| formula | symmetry | case | theory | remark | result | experimental value |
|---|---|---|---|---|---|---|
| Ca₅Mn₄CO₁₃ | Pm | - | r2SCAN | - | magnetic moment 0.70 μB per atom | - |
| Ag5MnO4 | Pmn21 | - | PBE+U | - | formation enthalpy -0.60 eV atom⁻¹ | - |
| orthorhombic stannous selenide | Pnma | - | LAK | - | computed smallest direct gap 1.172 eV | smallest direct gap 1.07 eV (orthorhombic (GeS-type, Pnma), single crystal, 20 K, photoreflectance) |
| InAgBr2 | R3m | at 1 GPa | PBEsol | - | volume 33.0 Å³ per atom | - |
| NaLiTa₂O₆ | R3 | - | SevenNet-l3i5 (machine-learned potential) | - | C44 19.32 GPa; Poisson's ratio (Hill) 0.314; speed of sound (longitudinal, polycrystalline) 4.426 km s⁻¹; speed of sound (shear waves, polycrystal) 2.307 km s⁻¹; elastic-constant Debye temperature T_D 331.4 K | - |
| Al₃B₃N₄As₂ | P3m1 | - | r2SCAN+rVV10 | doubtful: it includes the strain energy of another functional's geometry | formation enthalpy -0.21 eV atom⁻¹ | - |
| In₄Ga₄SSe₇ | Pm | uniaxial strain ε = -1.2% along [010] | r2SCAN+D3(BJ) | - | volume 26.4 Å³ per atom | - |
| K2Hg3Ge2S8 | C2 | +3% uniaxial strain along [100] | PBEsol | - | maximum distance from S to its first-shell neighbors 2.433 angstrom; average Poisson strain -1.110 % | - |
| SnHf₂MoS₈ | P3m1 | 8 GPa | LDA | - | electronic density of states near the Fermi level (within about 0.4 eV) 0.217 states/eV per atom | - |
| CdHgSeTe | P3m1 | - | revPBE+D3(BJ) | doubtful | C44 7.24 GPa; Poisson's ratio (Hill) 0.410; speed of sound (longitudinal, polycrystalline) 2.882 km s⁻¹; speed of sound (shear waves, polycrystal) 1.126 km s⁻¹; elastic-constant Debye temperature T_D 120.3 K | - |
| KNaI2 | R-3m | - | PBEsol | - | formation enthalpy -1.53 eV atom⁻¹ | - |
| CdSn₂Se₂Te | C2/c | C2-ordered, unlike-pair fraction 56% | PET-OMat-S (machine-learned potential) | - | formation enthalpy -0.39 eV atom⁻¹ | - |
| TaSi2C3 | I-4m2 | - | r2SCAN | - | computed band gap 0.00 eV | - |
| Ge7C | Amm2 | - | r2SCAN+D3(BJ) | - | formation enthalpy 0.33 eV atom⁻¹ | - |
| ferroelectric orthorhombic hafnium(IV) oxide | - | - | r2SCAN | doubtful: it includes the strain energy of another functional's geometry | formation enthalpy -3.78 eV atom⁻¹ | HfO2 (monoclinic, P21/c): formation enthalpy -1144.7 kJ/mol (298 K) |
| Na₂AuInP₂ | P4̄m2 | - | PET-OMAD-S (machine-learned potential) | without LO-TO splitting | maximum zone-center phonon frequency (no LO-TO splitting) 276 cm-1 | - |